Calculated properties

Task: estimate the hybrid DFT (HSE06) result for ScLi2F5 (Immm, no. 71) (at 6 GPa).
Answer: a-axis lattice constant 3.857 Å, b-axis lattice constant 5.066 Å, cell length c 9.780 Å, crystallographic density Dx 2.673 g cm⁻³, ⟨dNN⟩ 1.904 Å and avg. NN distance at the Li site (9 neighbors) 2.502 Å

Task: estimate the DFT (r2SCAN) result for ordered In0.375Ga0.625P (R3m, no. 160).
Answer: a-axis lattice constant 3.973 Å, cell length c 78.24 Å, crystallographic density Dx 4.383 g cm⁻³ and ⟨dNN⟩ 2.392 Å

Task: estimate the hybrid DFT (HSE06) result for ZrGeO4 (Cmmm, no. 65) (+0.75% biaxial strain in the (001) plane).
Answer: a-axis lattice constant 6.554 Å, b-axis lattice constant 6.714 Å, cell length c 3.045 Å, crystallographic density Dx 5.649 g cm⁻³, ⟨dNN⟩ 1.940 Å and minimum first-shell distance around O 1.893 Å

Task: estimate the r2SCAN+D3(BJ) result for 3R-TaS2.
Answer: a-axis lattice constant 3.319 Å, cell length c 18.32 Å, crystallographic density Dx 6.985 g cm⁻³, ⟨dNN⟩ 2.466 Å, minimum first-shell distance around S 2.465 Å and longest S–X distance (X = first-shell neighbor) 2.467 Å
In experiments on it, a = 3.32, c = 17.9 Å (3R). In experiments on TaS2 (hexagonal, P63/mmc), the density is 6.86 g/cm³.

Task: estimate the DFT (r2SCAN) result for Co2C (Pnnm, no. 58).
Answer: a-axis lattice constant 4.320 Å, b-axis lattice constant 4.323 Å, cell length c 2.851 Å, crystallographic density Dx 8.101 g cm⁻³, ⟨dNN⟩ 1.881 Å and minimum first-shell distance around C 1.881 Å
Experimentally, Co2C (Pnnm) has a = 4.371, b = 4.447, c = 2.897 Å (diffraction, on the paper's own axes) and a density of 7.76 g/cm³.

Task: estimate the DFT (r2SCAN) result for Ga3BN2P2 (Pm, no. 6).
Answer: a-axis lattice constant 5.542 Å, b-axis lattice constant 3.329 Å, cell length c 5.896 Å, crystallographic density Dx 4.732 g cm⁻³, ⟨dNN⟩ 1.886 Å and β (conventional cell) 90.09 degrees

Task: estimate the DFT (r2SCAN) result for ordered In0.5Al0.5Sb (R3m, no. 160).
Answer: a-axis lattice constant 4.501 Å, cell length c 22.07 Å, crystallographic density Dx 4.957 g cm⁻³, ⟨dNN⟩ 2.715 Å, minimum first-shell distance around Sb 2.670 Å and longest Sb–X distance (X = first-shell neighbor) 2.836 Å

Task: estimate the DFT (r2SCAN) result for ordered InSb0.25P0.75 (Cm, no. 8).
Answer: a-axis lattice constant 15.90 Å, b-axis lattice constant 4.282 Å, cell length c 7.411 Å, crystallographic density Dx 5.007 g cm⁻³, ⟨dNN⟩ 2.595 Å and β (conventional cell) 117.7 degrees